Mn2 O5 Sr2 (space group Pbam); hybrid DFT (HSE06); redshift of the HSE06 gap Eg upon FM alignment of the moments 1.62 eV; FM-state bandgap (HSE06) 1.54 eV
KH3PO4Cl (space group P3); DFT (r2SCAN); volumetric mass density 2.19 g cm⁻³; energy above the lowest-energy combination of other phases 31 meV per atom; cohesion energy 4.10 eV/atom
Ba2 C6 Fe1 N6 (space group P-3), compare: mixture; PBEsol against the same mixture; energy above the competing phase assemblage at the GGA-PBEsol level 139 meV per atom
Ag1 Bi1 O1 Se1 (space group P4/nmm); r2SCAN+rVV10; volumetric mass density 9.12 g cm⁻³; energy above the lowest-energy combination of other phases -9 meV per atom; cohesion energy 3.57 eV/atom
Li2FeO3 (space group C2/m); r2SCAN+U; volumetric mass density 3.91 g cm⁻³; energy above the lowest-energy combination of other phases 36 meV per atom; DOS at EF 0.10 per eV per atom
Cs2SbBr6 (space group Fm-3m); DFT (r2SCAN); net magnetic moment μ 0.00 μB per atom
Al4 C4 Y1 (space group P-3m1); DFT (r2SCAN); net magnetic moment μ 0.00 μB per atom
Al3 Cd1 P3 Se1 (space group P3m1); hybrid DFT (HSE06); theoretical smallest direct gap 2.97 eV
Al1 B2 Bi1 O6 (space group R-3); DD-RSH-CAM with spin-orbit coupling; theoretical bandgap 5.75 eV
Ga3 Ge2 Li3 Sn1 (space group P63mc); DFT (r2SCAN); heat of formation -0.29 eV/atom
divanadium hydride (space group P-4m2); DFT (r2SCAN); net magnetic moment μ 0.00 μB per atom
Cu1 F1 S1 Sr1 (space group P4/nmm); DFT (r2SCAN); heat of formation -2.31 eV/atom
ThHBr (space group R-3m); r2SCAN+rVV10; theoretical bandgap 0.00 eV
Mn1 O6 Sn2 (space group P42/mnm); DFT (PBE); heat of formation -1.58 eV/atom
rubidium ferrite (space group P63/mmc); DFT (r2SCAN); maximum local magnetic moment 3.45 μB; magnetization 0.00 T; energy gain of the FM state over the most stable alternative spin configuration -541 meV per magnetic atom [measured: RbFeO2 (Pbca): ordered moment = 3.925 μB (for Fe, neutron powder diffraction)]
Bi2 Ni1 O6 Ti1 (space group Pc); r2SCAN+U; maximum local magnetic moment 1.67 μB; magnetization 0.00 T; energy gain of the FM state over the most stable alternative spin configuration -40 meV per magnetic atom
Cr1 O4 Ti1 (space group Cmmm); r2SCAN+rVV10; maximum local magnetic moment 1.81 μB
MoNi6Zn (space group Pmm2); DFT (r2SCAN); cell volume per atom 11.3 A^3/atom
As2 Ba1 Th1 (space group Fd-3m); r2SCAN+rVV10; cell volume per atom 31.6 A^3/atom
Cd1 Hg4 S5 (space group P3221); DFT (r2SCAN); volumetric mass density 7.29 g cm⁻³; energy above the lowest-energy combination of other phases 19 meV per atom; cohesion energy 2.10 eV/atom
B12 Co2 Ta5 (space group Immm); DFT (r2SCAN); volumetric mass density 11.38 g cm⁻³; energy above the lowest-energy combination of other phases 53 meV per atom; cohesion energy 7.11 eV/atom; DOS at EF 0.25 per eV per atom
Li2YPt2As2 (space group R-3m); DFT (r2SCAN); volumetric mass density 8.50 g cm⁻³; cohesion energy 4.48 eV/atom; DOS at EF 0.269 per eV per atom
Ag2 Cl5 Pd1 (space group P-1); DD-r2SCANH with spin-orbit coupling; theoretical bandgap 0.61 eV
F1 O1 Rh1 (space group P21/c); DD-r2SCANH with spin-orbit coupling; excess of the smallest direct bandgap over the fundamental bandgap at the DD-r2SCANH level 0.10 eV